| formula | space group | system | method | remark | result | observed |
|---|---|---|---|---|---|---|
| Be₂Ge₂AsP₃ | C2 | - | DFT (r2SCAN) | - | formation energy -0.3 eV/atom | - |
| Gd2SiO5 | Pnma | - | PBEsol ΔSCF, scaled to measurement | - | est. first 4f-to-5d transition energy of Ce(III) in absorption 3.25 eV | - |
| Eu4In2N | I41/amd | (001) surface | DFT (r2SCAN) | - | specific surface energy 0.7 J/m² | - |
| c-boron nitride | - | Ge-for-N substitution (Ge_N) | r²SCAN, against HSE06's band edges | - | acceptor CTL w.r.t. VBM 3.29 eV; ionisation energy of the defect's deepest level with respect to the closer band edge 2.51 eV; defect emission peak energy 1.91 eV; classical carrier capture barrier ΔE_b 1.53 eV | - |
| InPt | C2/m | (313̄) facet | DFT (r2SCAN) | - | specific surface energy 1.1 J/m² | - |
| Sn₃CeO₈ | Immm | - | the study of doping limits (r²SCAN, against HSE06's band edges) | - | n-type dopability limit below the conduction-band minimum (CBM) -1.36 eV | - |
| V6O11 | P-1 | - | r²SCAN+U | - | O vacancy formation energy E_vac at the surface 2.84 eV | - |
| K₂GeAs₂ | Ibam | (130) facet | DFT (r2SCAN) | - | specific surface energy 0.3 J/m² | - |
| ZnSc₂N | P6₃/mmc | - | DFT (r2SCAN) | - | net magnetization 0.0 Bohr magnetons per atom | - |
| SnThN | P4/nmm | - | hybrid DFT (HSE06) | - | formation energy -1.3 eV/atom | - |
| Zr2Ni2In | P4/mbm | (221) surface, no spin | DFT (r2SCAN) | - | specific surface energy 1.9 J/m² | - |
| CuY₂Sb₄ | C2/m | - | r²SCAN+rVV10 | - | K_0 72 GPa | - |
| B20 manganese monogermanide | - | - | DFT (r2SCAN) | - | formation energy -0.1 eV/atom | - |
| LiSn4Se5 | I4/m | (100) surface | DFT (r2SCAN) | - | H adsorption energy (r2SCAN) 0.303 eV; adsorption energy of CO calculated with the r²SCAN functional -0.33 eV; ΔE(H*) − ΔE(CO*) computed with r2SCAN 0.64 eV | - |
| BiAsSe3 | R3m | - | HSE06+D3 | - | formation energy -0.2 eV/atom | - |
| BiHg₂La | P4/mmm | - | r²SCAN+rVV10 | - | density 11.26 g/cm3; E_coh 2.69 eV/atom; density of states at the Fermi level 0.36 per eV per atom | - |
| TiRh2Sn2 | Pmmn | (011) surface | DFT (r2SCAN) | - | electron work function 4.5 eV | - |
| CuAu-type In₀.₅Ga₀.₅As | - | - | hybrid DFT (HSE06) | - | theoretical band gap 0.7 eV | In0.5Ga0.5As (alloy, F-43m): band gap = 0.72 eV (polycrystal, 300 K, direct, n = 5e16 to 2.5e18 cm-3, photoconductivity) |
| HfUN₂ | I4₁/amd | - | DFT (r2SCAN) | - | density 14.04 g/cm3; energy relative to competing phases 134 meV atom⁻¹; E_coh 7.01 eV/atom; density of states at the Fermi level 0.46 per eV per atom | - |
| InGeTe3 | P-31m | - | hybrid DFT (HSE06) | - | theoretical smallest direct band-gap energy E_g,dir 1.30 eV; theoretical E_g^SOC 0.77 eV | - |
| Cu₂BaO₂ | I4₁/amd | (103) facet | DFT (PBEsol) | - | specific surface energy 0.7 J/m² | - |
| Ga₁₅BAs₁₂P₄ | R3m | - | r²SCANh | - | theoretical E_g^SOC 1.70 eV; density 5.07 g/cm3; energy relative to competing phases 51 meV atom⁻¹ | - |
| MnZn₄Te₄Se | I4̄ | - | r²SCAN+rVV10 | - | max. atomic moment 4.34 Bohr magnetons; spontaneous magnetization 0.00 T; ferromagnetic stabilization energy relative to the lowest competing magnetic order -5 meV per magnetic atom | - |
| SiAsTe3 | R-3 | - | r²SCAN+rVV10 | - | volume per atom 30 Å^3/atom | - |
| Ta₂MgN₃ | P6₃/mcm | - | DFT (r2SCAN) | - | particle elongation (Gibbs–Wulff construction) 1.18; flatness of the equilibrium crystal habit 1; largest {hkl} Wulff area fraction 36 %; mean surface energy of the equilibrium morphology 2.53 J/m²; nanoparticle formation energy (size 5 nm) -1.202 eV/atom; equilibrium morphology sphericity 0.96 | - |
| In₂CaAs₂ | P6₃/mmc | - | hybrid DFT (HSE06) | - | theoretical smallest direct band-gap energy E_g,dir 0.45 eV; theoretical E_g^SOC 0.43 eV | - |
| Ga8GeO14 | Pmc21 | - | hybrid DFT (HSE06) | - | theoretical smallest direct band-gap energy E_g,dir 3.39 eV | - |
| NaCHN₄·H₂O | Pmma | scheme: MBD-FI, parts: layers | HSE06+TS (on r²SCAN+rVV10's structures) | unreliable with an alkali metal | HSE06 exfoliation energy E_exf with TS dispersion correction 64.4 meV/Å^2 | - |
| Ga₂Sc₃Ge₃ | I4cm | - | DFT (r2SCAN) | - | density 5.61 g/cm3; energy relative to competing phases 35 meV atom⁻¹; E_coh 4.33 eV/atom; density of states at the Fermi level 0.45 per eV per atom | - |
| Sr₂BaSiO₅ | I4/mcm | (100) facet | DFT (r2SCAN) | - | specific surface energy 1.0 J/m² | - |
| CuBa₂S₃ | Pnma | (012) facet | DFT (r2SCAN) | - | specific surface energy 0.5 J/m² | - |
| AgBa₂O₃ | Cmcm | - | DFT (r2SCAN) | - | K_0 79 GPa | - |